{"formula": "tetragonal Ba1 O6 Sr1 Ti2", "sg": "P4/mmm", "case": "under uniaxial strain of -2.4% in the [110] direction", "xc": "DFT-PBEsol", "volume [Å³/atom]": 12}
{"formula": "In3GaP4", "sg": "P-43m", "case": "-3.6% uniaxial strain along [110], other dimensions held", "xc": "DFT-PBEsol", "calculated band gap [eV]": 0.8, "experiment": "In0.75Ga0.25P (P63mc): band gap 1.6 eV (nanostructure, 10 K, photoluminescence assigned to band-to-band emission)"}
{"formula": "TiSiTe", "case": "sheet", "xc": "DFT-HSE06", "calculated band gap [eV]": 0.0}
{"formula": "monoclinic Cr1 Hf2 N3", "sg": "C2/m", "case": "atomic ordering with C2/m symmetry", "xc": "MACE-MPA-0 (machine-learned potential)", "volume [Å³/atom]": 11}
{"formula": "tetragonal Ag1 Co1 Cu6", "sg": "P4/mmm", "case": "-1% (001) biaxial strain", "xc": "DFT-PBEsol", "largest spin moment on one atom [μB]": 1.332}
{"formula": "hexagonal As1 B6 N5", "sg": "P-62m", "xc": "HSE06@PBE", "calculated smallest direct gap [eV]": 1.560}
{"formula": "trigonal Au2 Ni1 O4 Sc1", "sg": "P-3m1", "xc": "DFT-r2SCAN", "remark": "not the ground state", "net magnetic moment [μB/atom]": 0.1}
{"formula": "trigonal S1 Se1 Zn2", "sg": "P3m1", "xc": "DFT-PBEsol", "lowest optical phonon at the zone centre (negative if imaginary) [cm⁻¹]": 59.59}
{"formula": "orthorhombic B1 N2 Sb1", "sg": "Cmm2", "xc": "rev-vdW-DF2", "volume [Å³/atom]": 13}
{"formula": "tetragonal Nb1 Ru3 Ti2", "sg": "P4/mmm", "xc": "DFT-PBEsol", "lattice constant a [Å]": 3.063, "lattice constant c [Å]": 9.293, "density [g/cm³]": 9.367, "mean distance to the nearest neighbour [Å]": 2.647}
{"formula": "Bi1 Sb1 Te3", "case": "2D form", "xc": "DFT-PBEsol", "formation energy [eV/atom]": -0.1}
{"formula": "orthorhombic Bi1 Cd3 P1", "sg": "Cmme", "xc": "DFT-PBEsol", "formation energy [eV/atom]": 0.1}